| compound | space group | system | functional | remark | result | measured |
|---|---|---|---|---|---|---|
| HfNbTi$_{2}$Si$_{4}$ | Pmmm, No. 47 | +1.6% biaxial strain in the (100) plane | LDA | - | computed band gap 0.00 eV | - |
| ordered CuIn$_{0.5}$Ga$_{0.5}$O$_{2}$ | C2/m, No. 12 | at 2.5 GPa | r2SCAN | - | longest distance from In to its first shell of neighbours 2.166 Å; change in volume -1.631 % | - |
| Al$_{2}$B$_{2}$N$_{3}$Sb | P3m1, No. 156 | at 20 GPa | PBEsol | - | density of states within about 0.2 eV of the Fermi level 0.143 states/eV per atom | - |
| ScLaLuAlO$_{6}$ | R3, No. 146 | - | r2SCAN | doubtful: it includes the strain energy of another functional's geometry | formation energy -3.70 eV per atom | - |
| ordered YIn$_{0.5}$Ga$_{0.5}$O$_{3}$ | P$\bar{6}$m2, No. 187 | +0.5% biaxial strain in the (10-10) plane | PBEsol | - | hole mass (harmonic mean over directions) 1.164 m_e; energy relative to the unstrained cell 0.389 meV/atom; mean in-plane stress, positive in tension 1.122 GPa | - |
| HfMoN2 | P-3m1 | +2% biaxial strain in the (0001) plane, other dimensions held | PBEsol | - | density of states within about 0.2 eV of the Fermi level 0.297 states/eV per atom; mean Fermi velocity 3.780 10⁵ m/s | - |
| ZnGeN$_{2}$ | R3m, No. 160 | +2% uniaxial strain along [0001] | PET-OMAD-S+D3(BJ) (machine-learned potential) | without LO-TO splitting | highest zone-center phonon frequency 765 cm⁻¹ | unstrained ZnGeN2 (Pna21): highest zone-centre phonon = 785.9 cm⁻¹ (single crystal, polarized micro-Raman) |
| Hf2GeSiO8 | Cmm2 | - | PBE | - | volume 10.7 Å³ per atom | - |
| ordered MnPS$_{1.5}$Se$_{1.5}$ | R3, No. 146 | - | r2SCAN+rVV10 | - | net magnetic moment 0.00 μB per atom | - |
| ordered Sc$_{0.5}$In$_{0.5}$N | R$\bar{3}$m, No. 166 | - | PBEsol | - | lowest optical phonon at the zone centre (negative if imaginary) 133.3 cm⁻¹ | - |
| CuBiNb$_{2}$O$_{6}$ | Pmm2, No. 25 | - | PBE | - | volume 12.7 Å³ per atom | - |
| Ti$_{2}$InCN$_{2}$ | Cm, No. 8 | +1% uniaxial strain along [100] | PBE | - | volume 11.1 Å³ per atom | - |
| YInAlN3 | P3m1 | -1% biaxial strain in the (0001) plane | B3LYP | - | computed band gap 3.11 eV | - |
| TiSiC$_{2}$ | R3m, No. 160 | on the lattice of ZrSiC2 | PBE | - | computed band gap 1.18 eV | - |
| Bi3Cu3Sn2 | Pmm2 | - | vdW-DF-C09 | doubtful: it relaxed to a cell whose proportions differ from the given one's by over 8% | density of states within about 0.2 eV of the Fermi level 0.427 states/eV per atom | - |
| ordered In$_{0.25}$Ga$_{0.25}$Al$_{0.5}$Sb | P1, No. 1 | P1 order with 54% unlike pairs | HSE06 | doubtful: it includes the strain energy of another functional's geometry | energy relative to the Cm order with 46% unlike pairs 1.164 meV/atom | - |
| cubic perovskite BaGeO$_{3}$ | Pm$\bar{3}$m, No. 221 | at 2 GPa | PBEsol | - | volume 11.8 Å³ per atom | - |
| AgIn | P4mm, No. 99 | started as Cmm2 | MACE-MPA-0 (machine-learned potential) | doubtful: it relaxed to a cell whose proportions differ from the given one's by over 8% | formation energy 0.01 eV per atom | - |
| Tb2CoS4 | Fd-3m | - | PBE | - | volume 23.5 Å³ per atom | - |
| Sr$_{2}$TiNbO$_{6}$ | P4/mmm, No. 123 | - | PBE | - | formation energy -3.01 eV per atom | - |
| Ti$_{2}$N$_{2}$O | Cc, No. 9 | -3.6% biaxial strain in the (001) plane | PBEsol | - | computed smallest direct gap 1.569 eV | - |
| VMoGe$_{2}$Si$_{2}$ | F222, No. 22 | - | PBE | - | computed band gap 0.00 eV | - |
| In4SeS3 | P1 | +1.5% biaxial strain in the (001) plane | PBEsol+D3 | - | hole mass (harmonic mean over directions) 0.367 m_e | - |
| ZrSiC$_{2}$ | P3m1, No. 156 | - | PET-OMAD-S (machine-learned potential) | - | elastic constant C11 280.8 GPa; elastic constant C12 93.74 GPa; elastic constant C13 90.50 GPa; elastic constant C33 352.5 GPa; elastic constant C44 -62.35 GPa | - |
| Ti$_{4}$Co$_{7}$Ge$_{6}$ | Im$\bar{3}$m, No. 229 | - | LDA | doubtful | density of states within about 0.4 eV of the Fermi level 0.590 states/eV per atom | - |
| ZrNbO$_{4}$ | P4/mmm, No. 123 | +2.4% uniaxial strain along [001] | LDA | - | density of states within about 0.2 eV of the Fermi level 0.766 states/eV per atom; energy relative to the unstrained cell 8.223 meV/atom; uniaxial stress, positive in tension 10.64 GPa | - |
| Ta$_{4}$GeC$_{3}$ | P$\bar{4}$3m, No. 215 | - | PBE | - | density of states within about 0.2 eV of the Fermi level 0.363 states/eV per atom; shear modulus (Hill average) 14.64 GPa; Young's modulus (Hill average) 42.71 GPa; elastic constant C11 243.2 GPa; elastic constant C12 135.0 GPa; elastic constant C44 3.48 GPa | - |
| NaAs | P2$_{1}$2$_{1}$2$_{1}$, No. 19 | at 1 GPa | TPSS | doubtful: the cell may not be fully relaxed | computed smallest direct gap 0.809 eV | - |
| PtNi4 | R-3m | +1% biaxial strain in the (0001) plane | EAM (force field) | - | volume 11.8 Å³ per atom | - |
| KCoO$_{2}$ | Cmme, No. 67 | +3% biaxial strain in the (001) plane, other dimensions held | LDA | - | mean electron effective mass 3.04 electron masses | - |
| WSi$_{3}$C$_{4}$ | P3m1, No. 156 | - | PBE | doubtful: the average over energy may be far from the value at the Fermi level itself, and can even change the other way | density of states within about 0.4 eV of the Fermi level 0.197 states/eV per atom | - |
| HfZr$_{2}$O$_{6}$ | Immm, No. 71 | - | LDA | - | lattice constant a 3.548 Å; lattice constant b 5.018 Å; lattice constant c 10.64 Å; density 8.009 g/cm³; mean distance to the nearest neighbour 2.165 Å | - |